Calculated properties

Pb<sub>2</sub>SeS in P4/mmm
functional: DFT (PBEsol)
remark: doubtful: the cell and its end members may not have kept one structure
energy of mixing from PbS and PbSe in the Fm-3m structure: 13.53 meV/atom

(0001) hcp lead surface in P6<sub>3</sub>/mmc, 11.9 Å film
functional: DFT (PBE)
surface energy: 0.23 J/m²
experimental value: Pb (fcc, Fm-3m): mean surface energy 0.56 J/m²

WMo<sub>3</sub>Se<sub>8</sub> in P-6m2, neutral vacant Se site (site 1 of 4), 36-atom cell, from the pure elements
functional: PET-OMat-S (machine-learned potential)
remark: doubtful: it includes the strain energy of another functional's geometry
formation energy: 3.01 eV

CuCo2S4 in I41/amd, Ag substituting for Cu, 1 in 4
functional: rev-vdW-DF2
remark: doubtful: it includes the strain energy of another functional's geometry
substitution energy: 0.88 eV

Al<sub>2</sub>B<sub>3</sub>N<sub>5</sub> in Cm, neutral vacant Al site (site 2 of 2), 30-atom cell, from the pure elements
functional: DFT (LDA)
remark: doubtful: it includes the strain energy of another functional's geometry
formation energy: 7.46 eV

CrFeO<sub>3</sub> in R32
functional: DFT (PBE)
calculated widest gap near the Fermi level: 0.524 eV
calculated gap between filled and empty levels: 0.524 eV
experimental value: CrFeO3 (alloy, R-3c): band gap 1.67 eV (diffuse reflectance at room temperature)

(001) silicon surface, 10.9 Å film, hydrogen-capped
functional: DFT (PBEsol)
ionization potential: 4.99 eV

SnSi<sub>2</sub>Ge<sub>3</sub> in P3m1
functional: r2SCAN+rVV10
density of states within about 0.4 eV of the Fermi level: 0.058 states/eV per atom